Calculated properties

In the lab, TlPbI3 (Cmcm) shows a volume of 40.81 Å³/atom (diffraction).
Q: What does vdW-DF3-opt2 give for the thallium lead iodide TlPbI3 (space group Cmcm, no. 63)?
A: The volume is 40.6 Å³ per atom.

In experiments on CsCeCdSe3 (Cmcm), a = 4.388, b = 15.758, c = 11.424 Å (153 K, diffraction, on the paper's own axes).
Q: What does rVV10 give for the cesium cerium cadmium selenide CsCeCdSe3 (space group Cmcm, no. 63)?
A: The lattice constant a is 4.434 Å, the lattice constant b is 15.767 Å and the lattice constant c is 11.511 Å.

Experiment gives Ag2MoO4 (Fd-3m) a static permittivity of 8.08 (ceramic, microwave, sintered at 450 C).
Q: What does r²SCAN+D4 give for Ag2MoO4 (space group Fd-3m)?
A: The static permittivity is 9.6.

Measurements on Sc2Al (P63/mmc) find a = 4.888, c = 6.166 Å (Ni2In type, powder, X-ray diffraction).
Task: estimate the hybrid DFT (HSE06) result for Sc2Al (space group P63/mmc).
Answer: lattice constant a 4.893 Å and lattice constant c 6.175 Å

Experiment gives EuF3 (Pnma) a formation enthalpy of -1571 kJ/mol, or -4.071 eV/atom (298 K).
Task: estimate the HSE06+D3 result for orthorhombic EuF3.
Answer: energy of formation -3.95 eV per atom

As measured, CsGdHgSe3 (Cmcm) has a = 4.276, b = 15.877, c = 11.114 Å (153 K, diffraction, on the paper's own axes).
Task: estimate the r²SCAN+D3 result for CsGdHgSe3 (space group Cmcm).
Answer: lattice constant a 4.274 Å, lattice constant b 15.858 Å and lattice constant c 11.105 Å

When LaScO3 (Pnma) is measured, the volume is 13.31 Å³/atom (diffraction).
Q: What does RPBE give for orthorhombic LaScO3 (space group Pnma, no. 62)?
A: The volume is 13.9 Å³ per atom.

In experiments on MgAl2O4 (Fd-3m), the bulk modulus is 196 GPa (spinel, from single-crystal elastic constants).
Task: estimate the revTPSS result for normal spinel MgAl2O4.
Answer: bulk modulus 190 GPa

Experimentally, CsSCN (Pnma) has a bulk modulus of 13.2 GPa (adiabatic).
Q: What does revPBE+D3 give for CsSCN (space group Pnma, no. 62)?
A: The bulk modulus is 10 GPa.

Task: estimate the HSEsol result for LiCaAlF6 (LiCAF).
Answer: elastic constant C33 114 GPa, elastic constant C44 53.8 GPa and elastic constant C66 39.5 GPa

As measured, CdO (Fm-3m) has a formation enthalpy of -60.86 kcal/mol (cubic, 298 K).
Q: What does PBE+D3 give for the cadmium oxide CdO (space group Fm-3m, no. 225)?
A: The energy of formation is -1.07 eV per atom.

Measurements on V3Si (Pm-3n) find a C44 of 80.99 GPa (A15, single crystal, 298 K).
Task: estimate the vdW-DF3-opt2 result for A15 V3Si (space group Pm-3n, no. 223).
Answer: elastic constant C33 239 GPa, elastic constant C44 67.6 GPa and elastic constant C66 67.6 GPa

In the lab, BiTaO4 (P-1) shows a band gap of 2.77 eV (powder, UV-visible diffuse reflectance).
Task: estimate the DD-r²SCANH with spin-orbit coupling result for alpha-BiTaO4 (r2SCAN-optimized structure).
Answer: calculated least direct gap 4.72 eV

Task: estimate the SCAN result for the praseodymium ruthenium phosphide PrRu4P12 (space group Im-3, no. 204) (remark: 4f moments left out).
Answer: net moment 0.00 μB per atom

As measured, BaFe2Se3 (Pnma) has a volume of 24.50 Å³/atom (5 K, diffraction).
Task: estimate the vdW-DF2 result for BaFe2Se3 (space group Pnma).
Answer: volume 27.7 Å³ per atom

In the lab, BaIn2O4 (P21/c) shows a band gap of 2.8 eV (monoclinic, powder, diffuse reflectance).
Task: estimate the HSE06+D3 result for the barium indium oxide BaIn2O4 (space group P21/c, no. 14).
Answer: calculated band gap 2.91 eV

Q: What does PBE+D3 give for the cesium hafnium fluoride Cs2HfF6 (space group P-3m1, no. 164)?
A: The highest phonon at Γ with LO-TO splitting is 560 cm⁻¹.

Q: What does r²SCAN+D4 give for CeRu4P12 (space group Im-3)?
A: The volume is 15.3 Å³ per atom.

Measurements on SrC2 (I4/mmm) find a = 4.11, c = 6.68 Å (tetragonal).
Q: What does hybrid DFT (HSE06) give for tetragonal SrC2?
A: The lattice constant a is 4.108 Å and the lattice constant c is 6.788 Å.

As measured, Ga4SnS7 (Pc) has a volume of 22.91 Å³/atom (293 K, diffraction).
Q: What does HSE06+D3 give for the gallium tin sulfide Ga4SnS7 (space group Pc, no. 7)?
A: The volume is 22.3 Å³ per atom.

As measured, Sb2Te3 (R-3m) has a highest zone-centre phonon of 166.4 cm⁻¹ (Raman).
Task: estimate the rev-vdW-DF2 result for rhombohedral Sb2Te3 (remark: without LO-TO splitting).
Answer: top optical phonon 162 cm⁻¹

Task: estimate the DFT-LDA result for tetragonal KO2 (space group I4/mmm).
Answer: net moment 0.33 μB per atom

Task: estimate the SCAN result for La2O2Te (space group I4/mmm, no. 139).
Answer: energy of formation -3.31 eV per atom

Experimentally, NiNb2O6 (Pbcn) has a volume of 11.16 Å³/atom (diffraction).
Q: What does optB88-vdW give for columbite NiNb2O6?
A: The volume is 11.2 Å³ per atom.